First-principles data

Crystal  Space group  Case  Theory  Remark  Result  expt.
Ga2NAs  No. 160  neutral missing Ga atom (V_Ga) (4-fold site), vs. pure elements, 28 atoms/cell  GGA-PBEsol  -  formation energy E_f 0.5 eV  -
indium gallium phosphide (In2GaP3)  No. 31  neutral antisite P on the In sublattice (P_In) (site 1 of 2), vs. pure elements, 24 atoms/cell  LDA  doubtful: it includes the strain energy of another functional's geometry  formation energy E_f 2.2 eV  -
Mg4Zn4SeTe7  No. 25  -  HSE06  -  mean atomic volume 30 Å³ per atom  -
intermetallic PdNi5(10-10)  No. 189  slab thickness = 7.5 Å  LDA  -  theoretical band gap 0.0 eV  -
intermetallic Y3ScIr4  No. 123  neutral interstitial O (O_i), vs. pure elements, 32 atoms/cell  GGA-PBEsol  -  formation energy E_f -3.1 eV  -
intermetallic UNi4In  No. 216  Ge dopant on an In site (Ge_In), 1 out of 4  LDA  doubtful: it includes the strain energy of another functional's geometry  substitution energy E_sub -0.2 eV  -
intermetallic SrAu3Ag2  No. 191  Cu dopant on an Au site (Cu_Au), 1 out of 18  GGA-PBEsol  -  substitution energy E_sub 0.4 eV  -
zirconium palladium silicide (Zr2PdSi2)  No. 71  (100) face, slab thickness = 5.7 Å  r²SCAN  -  electronic DOS in a window of about ±0.2 eV centered on the Fermi energy 0.619 states/eV per atom  -
intermetallic Nb12Al3Sn  No. 47  neutral missing Nb atom (V_Nb) (site 3 of 5), vs. pure elements, 32 atoms/cell  optB86b-vdW  doubtful: it includes the strain energy of another functional's geometry  formation energy E_f 2.3 eV  -
titanium tantalum silicide (TiTaSi)  No. 129  (101) face, slab thickness = 9.6 Å  MVS  -  work function φ 3.3 eV  -
vanadium nitride (V3N5)  No. 63  -  HSE06  -  theoretical band gap 0.6 eV  -
SrInAlTe4  -  (100) film, about 12 Å thick (on the ordered crystal's own axes)  optB88-vdW  -  VBM depth below vacuum 5.6 eV  -
intermetallic LaNiAu2  No. 63  -  vdW-DF-C09  doubtful: it includes the strain energy of another functional's geometry  heat of formation -0.6 eV atom⁻¹  -
strontium scandium copper telluride (SrScCuTe3)  No. 11  (010) face, slab thickness = 4.2 Å  GGA-PBEsol  -  specific surface energy 0.4 J/m²  -
lithium niobite (LiNbO2)  -  Pt dopant on a Li site (Pt_Li), 1 out of 8  optB88-vdW  -  theoretical largest gap near E_F 1.479 eV; theoretical energy gap between occupied and unoccupied states 0.000 eV  -
bismuth phosphate (BiPO4)  No. 63  (100) face, slab thickness = 3.5 Å  HSEsol  -  theoretical band gap 4.7 eV  bulk BiPO4 (P21/c): band gap 3.92 eV (powder, diffuse reflectance)
MgSc2SnO6  R3  Ag substituting for Mg, 1 in 4  r2SCAN+D3(BJ)  -  theoretical largest gap near E_F 2.833 eV; theoretical energy gap between occupied and unoccupied states 0.000 eV  -
intermetallic WPd3  No. 139  -  WC  -  electronic DOS in a window of about ±0.2 eV centered on the Fermi energy 0.673 states/eV per atom; mean Fermi velocity ⟨v_F⟩ 3.872 10⁵ m/s  -
MgHgS2  Pna21  (010) surface, 12.2 Å film  TM  -  VBM depth below vacuum 6.1 eV  -
Ti2N2O(010)  No. 36  slab thickness = 9.0 Å  r²SCAN  -  VBM depth below vacuum 4.9 eV  -
inverse perovskite Ba3PbO  Pm-3m  -  mBEEF  -  mean atomic volume 33 Å³ per atom  volume 32.54 Å³/atom (diffraction)
intermetallic Ba6CaMg  -  thin (100)-oriented layer, approximately 10 Å in thickness, {110}-oriented with respect to the parent tetragonal axes  LDA  -  electronic DOS in a window of about ±0.2 eV centered on the Fermi energy 1.665 states/eV per atom  -
intermetallic Mn2FeCo  -  thin (11-20)-oriented layer, thickness ≈ 7 Å, Ni substituted for the outermost Mn  r²SCAN  -  net magnetization 2.3 μB per atom  -
rubidium silver sulfide (RbAgS3)  No. 15  -  r²SCAN  -  mean atomic volume 27 Å³ per atom  -